Computed values

Q: What does PET-OMAD-S (machine-learned potential) give for ruthenium tin silicide (Ru4SnSi3) [R3]?
A: The G_VRH is 86.54 GPa, the VRH Young's modulus is 225.8 GPa, the elastic tensor component C11 is 321.0 GPa, the elastic tensor component C12 is 143.6 GPa, the elastic tensor component C13 is 123.8 GPa and the elastic tensor component C33 is 312.6 GPa.

Q: What does PET-OMat-S (machine-learned potential) give for Ga5P3As2 [Cm]?
A: The G_VRH is 44.16 GPa, the VRH Young's modulus is 109.0 GPa, the isotropic Poisson ratio (VRH) is 0.234, the empirical-model Hv is 6.669 GPa, the polycrystalline longitudinal sound velocity is 5.332 km/s and the transverse elastic wave velocity in the polycrystal is 3.144 km/s.

Task: estimate the PET-OMAD-S (machine-learned potential) result for molybdenum boride (MoB2) [P6_3/mmc].
Answer: G_VRH 211.8 GPa, VRH Young's modulus 511.4 GPa, elastic tensor component C11 543.0 GPa, elastic tensor component C12 132.3 GPa, elastic tensor component C13 162.1 GPa and elastic tensor component C33 634.5 GPa
In the lab, MoB2 (phase not stated) shows a Young's modulus of 569 GPa.

Q: What does CHGNet 0.3.0 (machine-learned potential) give for cesium strontium bromide (CsSrBr3) [Pm-3m] (constrained to the CsCaBr3 lattice)?
A: The G_VRH is 5.51 GPa, the VRH Young's modulus is 15.63 GPa, the elastic tensor component C11 is 65.78 GPa, the elastic tensor component C12 is 15.45 GPa, the elastic tensor component C44 is 0.42 GPa and the isotropic Poisson ratio (VRH) is 0.419.

Task: estimate the r²SCAN+D3(BJ)-ATM result for Al2NP [R3m].
Answer: G_VRH 67.30 GPa, VRH Young's modulus 171.1 GPa, elastic tensor component C11 217.8 GPa, elastic tensor component C12 69.12 GPa, elastic tensor component C13 62.96 GPa and elastic tensor component C33 305.3 GPa

Task: estimate the Stillinger-Weber (force field) result for cadmium telluride (CdTe).
Answer: G_VRH 19.92 GPa, VRH Young's modulus 51.71 GPa, elastic tensor component C11 63.37 GPa, elastic tensor component C12 32.25 GPa, elastic tensor component C44 23.50 GPa and isotropic Poisson ratio (VRH) 0.298
When it is measured, the shear modulus is 14 GPa (polycrystal, 298 K), the Young's modulus is 37.3 GPa, the C11 is 55.7 GPa (zincblende, 77 K), the C12 is 36.1 GPa, the C44 is 20.4 GPa (cubic) and the Poisson's ratio is 0.41 (zincblende).

Q: What does MACE-MPA-0 (machine-learned potential) give for intermetallic Ni2InSn [Fm-3m]?
A: The G_VRH is 15.58 GPa, the VRH Young's modulus is 44.61 GPa, the isotropic Poisson ratio (VRH) is 0.432, the polycrystalline longitudinal sound velocity is 3.763 km/s, the transverse elastic wave velocity in the polycrystal is 1.302 km/s and the Debye temperature from elastic constants is 175.4 K.

Q: What does SevenNet-l3i5 (machine-learned potential) give for Cu?
A: The G_VRH is 40.26 GPa, the VRH Young's modulus is 111.2 GPa, the elastic tensor component C11 is 182.6 GPa, the elastic tensor component C12 is 141.8 GPa and the elastic tensor component C44 is 63.27 GPa.
In the lab, it shows a shear modulus of 46 GPa (99.90% pure), a Young's modulus of 120 GPa (fcc), a C11 of 168 GPa (fcc, single crystal, 298 K), a C12 of 121 GPa (fcc, single crystal, 298 K) and a C44 of 75.1 GPa (A1, single crystal, 298 K, adiabatic).

Q: What does PET-OMAD-S (machine-learned potential) give for yttrium scandium gallium nitride (YScGaN3) [Cm]?
A: The G_VRH is 86.41 GPa and the VRH Young's modulus is 221.3 GPa.

Q: What does SevenNet-l3i5 (machine-learned potential) give for rubidium bismuth oxide (RbBiO2) [R-3m]?
A: The G_VRH is 31.08 GPa, the VRH Young's modulus is 80.27 GPa, the elastic tensor component C11 is 124.5 GPa, the elastic tensor component C12 is 45.34 GPa, the elastic tensor component C13 is 36.37 GPa and the elastic tensor component C33 is 97.61 GPa.

Task: estimate the GGA-PBE result for InBNP [P3m1] (remark: doubtful).
Answer: G_VRH 72.90 GPa, VRH Young's modulus 183.1 GPa, elastic tensor component C11 231.9 GPa, elastic tensor component C12 65.25 GPa, elastic tensor component C13 49.32 GPa and elastic tensor component C33 347.7 GPa

Q: What does GGA-PBE give for ZnHgSeTe [P3m1]?
A: The G_VRH is 15.50 GPa, the VRH Young's modulus is 41.23 GPa, the elastic tensor component C11 is 57.68 GPa, the elastic tensor component C12 is 31.20 GPa, the elastic tensor component C13 is 26.84 GPa and the elastic tensor component C33 is 81.90 GPa.

Task: estimate the rigid-ion Morse (force field) result for ZrGeO4 [Cmmm].
Answer: G_VRH 135.3 GPa, VRH Young's modulus 348.6 GPa, isotropic Poisson ratio (VRH) 0.288, polycrystalline longitudinal sound velocity 8.933 km/s, transverse elastic wave velocity in the polycrystal 4.871 km/s and Debye temperature from elastic constants 726.0 K

Task: estimate the PET-OMat-S+D3(BJ) (machine-learned potential) result for ScBiSe2Te [R3m].
Answer: G_VRH 22.97 GPa, VRH Young's modulus 58.38 GPa, elastic tensor component C11 79.28 GPa, elastic tensor component C12 22.37 GPa, elastic tensor component C13 26.62 GPa and elastic tensor component C33 72.11 GPa

Q: What does PET-OMat-S (machine-learned potential) give for lead iron tin oxide (PbFe2SnO6) [P4/mmm]?
A: The G_VRH is 55.07 GPa, the VRH Young's modulus is 146.2 GPa, the elastic tensor component C11 is 176.6 GPa, the elastic tensor component C12 is 123.9 GPa, the elastic tensor component C13 is 114.0 GPa and the elastic tensor component C33 is 217.4 GPa.

Q: What does GGA-PBEsol give for scandium niobium arsenide (ScNbAs2) [P-6m2] (remark: doubtful)?
A: The G_VRH is 60.47 GPa, the VRH Young's modulus is 156.1 GPa, the elastic tensor component C11 is 165.5 GPa, the elastic tensor component C12 is 98.15 GPa, the elastic tensor component C13 is 96.99 GPa and the elastic tensor component C33 is 209.9 GPa.

Q: What does SevenNet-0 (machine-learned potential) give for intermetallic Co2Ni3Cu3 [P4mm]?
A: The G_VRH is 49.93 GPa, the VRH Young's modulus is 137.0 GPa, the elastic tensor component C11 is 273.2 GPa, the elastic tensor component C12 is 120.3 GPa, the elastic tensor component C13 is 155.2 GPa and the elastic tensor component C33 is 199.0 GPa.

Task: estimate the GGA-PBE result for gallium antimonide (GaSb) (constrained to the GaBi lattice).
Answer: G_VRH 24.64 GPa, VRH Young's modulus 55.97 GPa, elastic tensor component C11 51.10 GPa, elastic tensor component C12 12.86 GPa, elastic tensor component C44 29.20 GPa and isotropic Poisson ratio (VRH) 0.136
In experiments on unstrained GaSb (F-43m), the shear modulus is 34.2 GPa (isotropic average of measured elastic constants), the Young's modulus is 85 GPa (polycrystal, 298 K), the C11 is 88.34 GPa (single crystal, 300 K), the C12 is 40.3 GPa (at 298 K, from ultrasonic wave velocities) and the C44 is 43.22 GPa (single crystal, 300 K). In experiments on unstrained GaSb (sphalerite, F-43m), the Poisson's ratio is 0.3.

Q: What does LDA give for Al3AsBi2 [P3m1]?
A: The G_VRH is 29.42 GPa, the VRH Young's modulus is 74.54 GPa, the elastic tensor component C11 is 96.49 GPa, the elastic tensor component C12 is 35.19 GPa, the elastic tensor component C13 is 27.27 GPa and the elastic tensor component C33 is 107.3 GPa.

Q: What does SevenNet-l3i5 (machine-learned potential) give for iridium cobalt silicide (IrCo3Si4) [R3]?
A: The G_VRH is 67.09 GPa, the VRH Young's modulus is 182.8 GPa, the elastic tensor component C11 is 318.7 GPa, the elastic tensor component C12 is 171.0 GPa, the elastic tensor component C13 is 171.0 GPa and the elastic tensor component C33 is 326.4 GPa.

Q: What does r²SCAN+rVV10 give for magnesium zinc hafnium oxide (MgZnHf2O6) [R3]?
A: The G_VRH is 68.28 GPa, the VRH Young's modulus is 180.8 GPa, the elastic tensor component C11 is 314.1 GPa, the elastic tensor component C12 is 157.8 GPa and the elastic tensor component C13 is 96.36 GPa.

Task: estimate the GFN1-xTB (tight binding) result for GaAl4P5 [Imm2].
Answer: G_VRH 37.68 GPa and VRH Young's modulus 95.23 GPa

Q: What does PET-MAD-S 1.6 (machine-learned potential) give for magnesium tin nitride (MgSnN2) [P3m1] (constrained to the MgGeN2 lattice)?
A: The G_VRH is 53.77 GPa, the VRH Young's modulus is 150.2 GPa, the elastic tensor component C11 is 342.2 GPa, the elastic tensor component C12 is 216.5 GPa, the elastic tensor component C13 is 177.8 GPa and the elastic tensor component C33 is 352.7 GPa.

Q: What does PET-OMat-S (machine-learned potential) give for europium tin nitride (EuSnN2) [P3m1]?
A: The G_VRH is 18.74 GPa, the VRH Young's modulus is 52.29 GPa, the elastic tensor component C11 is 111.9 GPa, the elastic tensor component C12 is 68.88 GPa, the elastic tensor component C13 is 70.08 GPa and the elastic tensor component C33 is 106.4 GPa.